Simulation summary

* Ge4S3Se in I4/mmm: TASK (remark: doubtful: the gap is so narrow that the bands may be crossed or inverted) calculated lowest direct band-gap energy E_dir 0.116 eV
* InGa2Al2As5 in Cm: evGW@r2SCAN calculated lowest direct band-gap energy E_dir 1.883 eV
* GaInS2 in R3m: B3PW91 calculated lowest direct band-gap energy E_dir 2.126 eV
* InAlP2 in Pmm2: hybrid DFT (HSE06) calculated lowest direct band-gap energy E_dir 2.189 eV; vs experimental value: In0.5Al0.5P (zincblende random alloy, F-43m): smallest direct gap = 2.6 eV (film, low-temperature optical absorption)
* Ga2AlSb3 in I-4m2, +3.6% uniaxial strain along [100], other dimensions held: SCAN0 calculated lowest direct band-gap energy E_dir 1.203 eV
* Sr2YAgSe4 in P2/m, at 4 GPa: hybrid DFT (HSE06) calculated lowest direct band-gap energy E_dir 2.031 eV
* HgSc4As4Se in R3m, +3% uniaxial strain along [11-20]: hybrid DFT (HSE06) calculated lowest direct band-gap energy E_dir 2.118 eV, ΔE vs. the undeformed cell 1.996 meV/atom, uniaxial stress (tension positive) 0.688 GPa
* HfSiO4 in P63mc, on the lattice of TiSiO4: DD-RSH-CAM calculated lowest direct band-gap energy E_dir 9.602 eV
* Cd3HgSe4 in R3m: HSE12s calculated lowest direct band-gap energy E_dir 0.979 eV
* MgZnSc4O8 in R3m: DFT (r2SCAN) calculated lowest direct band-gap energy E_dir 4.439 eV
* Sr3Ti2ZrO9 in P-3m1: hybrid DFT (HSE06) calculated lowest direct band-gap energy E_dir 3.990 eV
* 2H-WTe2: B3PW91 calculated lowest direct band-gap energy E_dir 1.825 eV
* BaS3 in Aea2, -1.2% uniaxial strain along [010]: hybrid DFT (HSE06) calculated lowest direct band-gap energy E_dir 2.194 eV; vs experimental value: BaS3 (P-421m): optical gap = 2.6 eV (give or take 0.1, at room temperature, from a Tauc plot of transmittance, on a polycrystalline film)
* CdZnS2 in Pmn21: HSE03 calculated lowest direct band-gap energy E_dir 2.387 eV
* Sr3PbO4 in Amm2, +1.5% biaxial strain in the (100) plane: DFT (r2SCAN) calculated lowest direct band-gap energy E_dir 2.422 eV
* Na2CdGeTe2Se2 in C2: AM05 calculated lowest direct band-gap energy E_dir 0.750 eV
* HfPtTi2S8 in P3m1: DFT (r2SCAN) calculated lowest direct band-gap energy E_dir 0.605 eV
* NaAuF2 in P63/mmc: hybrid DFT (HSE06) calculated lowest direct band-gap energy E_dir 2.100 eV, direction-averaged hole mass m_h (harmonic mean) 1.450 m_0, median optical excitation energy 6.864 eV
* NaInO2 in R-3m: hybrid DFT (HSE06) calculated lowest direct band-gap energy E_dir 3.682 eV; vs experimental value: band gap = 3.9 eV (rhombohedral delafossite, powder, diffuse reflectance spectroscopy)
* LaNbO4 in P2/c: WC calculated lowest direct band-gap energy E_dir 3.509 eV; vs experimental value: LaNbO4 (C2/c): optical gap = 4.35 eV (from a fit that allows for excitons, at an unstated temperature, by diffuse reflectance, on a powder)
* Be2Si2Bi3Sb in C2: r2SCAN50+SOC calculated lowest direct band-gap energy E_dir 2.360 eV
* AgInSe2O8 in C2/m: WC calculated lowest direct band-gap energy E_dir 1.177 eV
* Zn2GeSiN4 in I-42m: DFT-PBEsol calculated lowest direct band-gap energy E_dir 1.820 eV
* SrIn2O4 in P21/m: r2SCAN0 calculated lowest direct band-gap energy E_dir 4.767 eV; vs experimental value: SrIn2O4 (tunnel structure, Pnma): band gap = 3.6 eV